First-principles data

compound  system  method  IP [eV]  measured
cuprite cuprous oxide  (111) slab, 7.3 Å film  PBE+U+D3(BJ)  4.75  ionisation energy 5.62 eV (cuprite, simple cubic, (111) face, 300 K, photoemission with 6 eV laser light)